Within r²SCAN, the lithium zinc phosphide Li₆Zn₂P (P-3m1, trigonal) is found to have a volume of 13.9 Å^3/atom. Within HSEsol, the strontium indium gallium oxide Sr₂InGaO₅ (Ima2, orthorhombic) is found to have a volume of 14.2 Å^3/atom. the thallium strontium oxide Tl₂SrO₂ (R-3m, rhombohedral) was studied in HSE06, where its volume equals 21.7 Å^3/atom. AlN (Pm-3n) was studied in r²SCAN, where its volume equals 12.6 Å^3/atom. When AlN (P63mc) is measured, the volume is 10.43 Å³/atom (diffraction).